[HSE06] Mg2Zn3SSe4 [R3m], (11-20) surface, 6.0 Å film: computed smallest direct gap = 3.270 eV
[LDA] Pb₂GeBr₆ [P3̄1m], two-dimensional crystal, layer count 2: computed smallest direct gap = 2.224 eV
[HSE06] cassiterite (SnO₂), (101) surface, 5.3 Å thick film: computed smallest direct gap = 2.443 eV; vs measured: bulk SnO2 (P42/mnm): band gap 3.6 eV (300 K, optical)
[r²SCAN+D3(BJ)-ATM] ordered Sr₀.₇₅Ca₀.₂₅S(110) surface [P4/mmm], 14.7 Å thick film: computed smallest direct gap = 2.892 eV
[HSE06] rubidium carbide RbC [Pnma], (010) surface, 11.7 Å thick film: computed smallest direct gap = 3.131 eV
[GW (G₀W₀@r²SCAN)] potassium palladium telluride K₂Pd₃Te₄ [Fmmm], (001) surface, 6.7 Å thick film: computed smallest direct gap = 2.199 eV
[HSE06] potassium palladium fluoride K₂PdF₄ [C2/m]: computed smallest direct gap = 4.383 eV
[sX-LDA] WSSe [Pnnm], two-dimensional crystal, layer count 2: computed smallest direct gap = 1.841 eV; vs measured: WSSe (alloy, P63/mmc): optical gap 1.77 eV (1 layer, micro-photoluminescence peak)
[HISS] cesium scandium sulfide CsScS₂ [P6₃/mmc], (112̄0) surface, 3.8 Å thick film: computed smallest direct gap = 4.277 eV
[r²SCAN] gallium aluminum arsenide GaAl₂As₃ [P3m1], (112̄0) surface, 8.0 Å thick film: computed smallest direct gap = 1.742 eV
[rev-vdW-DF2] calcium tin sulfide CaSn₂S₃ [I4/mmm], (110) surface, 5.7 Å thick film: computed smallest direct gap = 1.768 eV
[r²SCAN] TeSe₅(100) surface [C2], 10.5 Å thick film: computed smallest direct gap = 1.128 eV
[HSE06] strontium aluminum telluride SrAl₂Te₄ [I422], (100) surface, 4.1 Å thick film: computed smallest direct gap = 3.025 eV
[PBEsol+D3] beryllium zinc telluride BeZn₂Te₃ [Imm2]: computed smallest direct gap = 1.730 eV
[HSE06+D3(BJ)] CdSbI [P2₁/m]: computed smallest direct gap = 0.674 eV
[HSE06] zinc phosphide ZnP₂ [Pna2₁]: computed smallest direct gap = 2.580 eV; vs measured: ZnP2 (P43212): smallest direct gap 2.46 eV (at an unstated temperature)
[HSE06] iridium bismuth phosphide IrBiP [P2₁/c]: computed smallest direct gap = 0.622 eV
[HSE06] Rb2NaIrCl6 [P-3m1]: computed smallest direct gap = 3.738 eV
[r²SCAN] BaSe₂S(100) surface [P4̄2₁m], 10.6 Å thick film: computed smallest direct gap = 1.326 eV
[HSE06] magnesium copper indium sulfide MgCu₂In₂S₅ [Cm], (010) surface, 7.9 Å thick film: computed smallest direct gap = 1.752 eV
[HSE06] InGa4AsSb4 [R3m], (11-20) surface, 8.6 Å film: computed smallest direct gap = 1.410 eV
[HSE06] Ge2Si3 [C2/c], (110) surface, 4.7 Å film, hydrogen-capped: computed smallest direct gap = 3.774 eV
[PBEsol] cubic CaZrF6 [Fm-3m], (001) surface, 8.5 Å film: computed smallest direct gap = 6.834 eV
[LDA] Ba₄AsSe₂(110) surface [Cmcm], 8.7 Å thick film (remark: doubtful: the gap is so narrow that the bands may be crossed or inverted): computed smallest direct gap = 0.154 eV